First-principles data

Task: estimate the r2SCAN+D3(BJ) result for Nd2Hf2O7 pyrochlore.
Answer: largest spin moment on one atom 2.894 μB
In experiments on it, the ordered moment is 0.62 μB (pyrochlore, powder, for Nd, 0.1 K, neutron diffraction).